Simulation summary

HSE06@PBE run on Ge2SiN4 [No. 6], +2.4% shear strain between [001] and [010] finished: calculated min. direct gap = 4.388 eV
revTPSS run on RuIrGeSi [No. 99] finished: D(E) averaged from about 0.2 eV below to about 0.2 eV above EF = 0.485 states/eV per atom, Fermi-surface average of vF = 4.828 10⁵ m/s
PBE+D3(BJ) run on SnBi2S6 [No. 146], +2% biaxial strain in the (0001) plane finished: lattice strain Δd/d0 of the (0001) planes = -1.251 %
GW (G₀W₀@PBE) run on strontium monoxide [No. 194], started as wurtzite finished: calculated bandgap = 4.02 eV; vs experiment: SrO (Fm-3m): band gap = 5.77 eV
PBE+U run on LiSrMnF6 [No. 9] finished: magnetic moment = 0.44 μB per atom
PET-MAD-S 1.6 (machine-learned potential) run on Ga5AlN6 [No. 156] finished: cell volume per atom = 11.2 Å3/atom
GGA-PBE run on WTiV2O8 [P2/m], +1.5% uniaxial strain along [001] finished: unit-cell parameter a = 4.651 Å, length of lattice vector b = 2.899 Å, c-axis lattice parameter = 9.523 Å, crystal density = 5.970 g/cm^3, average nearest-neighbor distance = 1.941 Å, shortest bond length from W to its first coordination sphere = 1.930 Å
r²SCAN run on In2GaAlN4 [No. 156], P3m1 order with 20% unlike pairs finished: calculated bandgap = 0.80 eV
PET-MAD-S 1.6 (machine-learned potential) run on ZrAlB4 [Pmmm] finished: lowest optical phonon frequency at Γ (imaginary shown as negative) = 144.4 cm-1
WC run on Sc4AlN5 [No. 71], +2.4% biaxial strain in the (010) plane (remark: doubtful: the gap is so narrow that the bands may be crossed or inverted) finished: calculated min. direct gap = 0.615 eV
GW (G₀W₀@PBE) run on hafnium titanate [No. 115] finished: calculated bandgap = 3.93 eV; vs experiment: HfTiO4 (orthorhombic, Pbcn): optical gap = 3.42 eV (film, as deposited, indirect allowed transition, XPS Hf:Ti 0.48:0.52, optical absorption)
r²SCAN run on calcite-type cadmium(II) carbonate, -1.5% biaxial strain in the (10-10) plane finished: cell volume per atom = 11.4 Å3/atom; vs experiment: unstrained CdCO3 (R-3c): volume = 11.39 Å³/atom (diffraction)